Calculated properties

[DFT-HSE06] BaPb2Te3 (P-3m1), keeping the BaSn2Te3 lattice (remark: without LO-TO splitting): highest zone-center phonon = 129 cm-1
[PBE0] Fr2LiScBr2Cl4 (I4/mmm): theoretical band gap = 5.7 eV
[DFT (LDA)] Ba3PCl3 (Pm-3m): hole mass (harmonic mean over directions) = 0.347 m_e
[HSE03] Ga4NP2Sb (P-4m2): theoretical band gap = 0.2 eV
[DFT-PBEsol] silver gallium ditelluride (AgGaTe2) (R3m): formation energy = -0.1 eV/atom [experiment: AgGaTe2 (I-42d): formation enthalpy = -140.2 kJ/mol, or -0.3633 eV/atom]
[GFN1-xTB (tight binding)] In2Al3GaAs4P2 (Cm): volume = 23 Å³/atom
[PET-MAD-S 1.6 (machine-learned potential)] BaCaAu2Bi2 (P-3m1): bulk modulus = 47 GPa
[DFT (LDA)] CaO2 (C2/c), +1% uniaxial strain along [010]: energy relative to the unstrained cell = 0.517 meV/atom, uniaxial stress, positive in tension = 1.395 GPa
[DFT-HSE06] Ba2LaBiO6 (R-3) (remark: doubtful): hole mass (harmonic mean over directions) = 1.094 m_e
[HISS] NiMn (Pmmn): volume = 10 Å³/atom [experiment: NiMn (P4/mmm): volume = 11.89 Å³/atom (diffraction)]
[DFT-HSE06] KLi2F3 (Immm): theoretical band gap = 9.4 eV
[DFT-PBEsol] MnAlSi (I4mm): formation energy = -0.5 eV/atom
[AM05] Al5P2As2Sb (Imm2): theoretical band gap = 0.9 eV
[DD-RSH-CAM] zircon-type scandium orthovanadate (I4_1/amd): theoretical band gap = 5.6 eV [experiment: optical gap = 3.49 eV (77 K, lowest band of the luminescence excitation spectrum)]
[DFT-PBEsol] RbRhF6 (R-3m): elastic constant C13 = 6.70 GPa, elastic constant C33 = 29.63 GPa, elastic constant C44 = 3.77 GPa, largest spin moment on one atom = 1.031 μB, Poisson's ratio (Hill average) = 0.316, longitudinal speed of sound in a polycrystal = 2.484 km/s
[PET-OMAD-S (machine-learned potential)] layered hexagonal MgMoN2, (10-10) plane strained biaxially by +1.5%: lowest optical phonon at the zone centre (negative if imaginary) = 115.1 cm⁻¹
[PBE0] AgIn2AsS2 (I-4m2), at 1 GPa: theoretical smallest direct gap = 1.484 eV
[DFT-PBEsol] Y2La4Pd3Pt3 (I4/mmm): formation energy = -0.9 eV/atom
[DFT-HSE06] MgCd4O5 (I-4): theoretical band gap = 1.6 eV
[DFT-HSE06] WPtAg (P4/nmm): elastic constant C33 = 259.5 GPa, elastic constant C44 = 59.42 GPa, Poisson's ratio (Hill average) = 0.337, longitudinal speed of sound in a polycrystal = 4.098 km/s, transverse speed of sound in a polycrystal = 2.030 km/s, elastic Debye temperature = 269.3 K
[DFT-PBEsol] AlB3Sb3As (Pm): formation energy = 0.3 eV/atom
[DFT-r2SCAN] CaAl2B2O7 (R32), at 2 GPa (remark: without LO-TO splitting): highest zone-center phonon = 1302 cm-1
[PET-OMat-S (machine-learned potential)] La6Sb2BiAs3 (C2): formation energy = -1.3 eV/atom
[DFT-r2SCAN] Rb4RhO4 (C2/m): theoretical band gap = 1.1 eV